hexagonal Co3Ni (space group P63/mmc); r2SCAN; calculated density 9.22 g/cm3; decomposition energy (negative if stable) -6 meV per atom; cohesive energy of the solid 4.73 eV/atom; electronic DOS g(E_F) 0.50 per eV per atom
monoclinic BaO32Sr7Ti12 (space group Cm); HSE06; calculated band gap with SOC 4.50 eV; calculated density 4.39 g/cm3; decomposition energy (negative if stable) 38 meV per atom
orthorhombic AsBi2Pd3 (space group Cmc21); r2SCAN; B_0 104 GPa
tetragonal KLi12Na3O16Si4 (space group I4/m), (001) face; r2SCAN; valence band maximum below the vacuum level 4.92 eV
Ba3WN4 (space group Pbca); r2SCAN; formation enthalpy -1.14 eV/atom
shandite-type Rh3S2Sn2, (0001) face; r2SCAN+rVV10; WF 4.79 eV
Hf2TiN (space group Immm), (103) surface; the study of adsorption in HSE06+D4 (starting from r2SCAN's structures); oxygen adsorption energy E_ads at the HSE06-D4 level -3.46 eV
rhombohedral Sb2Te3; r2SCAN+D4; calculated electronic band gap 0.36 eV [lab value: band gap 0.28 eV]
ZnAlON (space group Pca21), F on O's site; a hydrogen-like model (on r2SCAN+rVV10's band mass) (remark: a hydrogen-like estimate); HSE06 dopant donor ionization energy E_C − E_D 0.06 eV; HSE06 depth of the defect's deepest level from the nearer band edge 0.06 eV
monoclinic BaIn2O4 (space group P21/c); r2SCAN; calculated electronic band gap 1.86 eV [lab value: band gap 2.8 eV (monoclinic, powder, diffuse reflectance)]
orthorhombic AsGaY2 (space group Cmcm), (101) face; RPBE (remark: on (101), C next to Ga, O to Ga and Y); RPBE dissociative adsorption energy of CO2 (adjacent fragments) -1.21 eV
orthorhombic B6Nb2Ti3 (space group Cmmm), interstitial P (P_i); r2SCAN (remark: with one B atom pushed out of its site); volume change on inserting one P atom 13.0 Å3
Y4InSe6 (space group Cmcm); r2SCAN+rVV10; calculated density 5.31 g/cm3; decomposition energy (negative if stable) 117 meV per atom; cohesive energy of the solid 5.17 eV/atom; electronic DOS g(E_F) 0.22 per eV per atom
orthorhombic BCoMo (space group Pnma), compare: mixture; LDA against the same mixture relaxed again; formation energy with respect to competing phases (LDA) -58 meV per atom
monoclinic BPd5 (space group P21/c); PBEsol; average volume per atom 13.5 A^3/atom
413 MAX phase AlN3Ti4, neutral N vacancy (V_N); r2SCAN; total magnetic moment difference (cell with one vacancy minus perfect cell) 0.00 Bohr magnetons
monoclinic As2Ba (space group Pc); HSE06; calculated smallest direct gap 0.85 eV
CrB-type ScSi, (101) face; r2SCAN; WF 4.06 eV
tetragonal AgBa8N8O16Ta7 (space group P4mm); r2SCAN; calculated density 8.34 g/cm3; decomposition energy (negative if stable) 227 meV per atom; cohesive energy of the solid 6.30 eV/atom; electronic DOS g(E_F) 0.22 per eV per atom
Cd4Te3S (space group P-4m2); r2SCAN+rVV10; calculated smallest direct gap 1.04 eV
monoclinic Ga2InP3 (space group Cc), (11-1) face; r2SCAN (remark: may be polar); surface energy σ 1.01 J/m2
Bi7Ge8SbTe20 (space group P3m1); r2SCAN+D4; average volume per atom 31.4 A^3/atom
orthorhombic MgS3Zn2 (space group Cmc21), (100) face; r2SCAN+rVV10; surface energy σ 0.61 J/m2
spinel CoCr2O4 (space group Fd-3m); r2SCAN+U; spin-spiral stabilization energy relative to the most stable collinear configuration 0.0 meV per magnetic atom; spin-spiral rotation angle per unit length 0 ° per nm; angular deviation δθ from collinearity for the nearest twisted spin pair in the magnetic spiral 0.00 deg; fraction of the spin-twist energy cost canceled by competing exchange interactions 40 %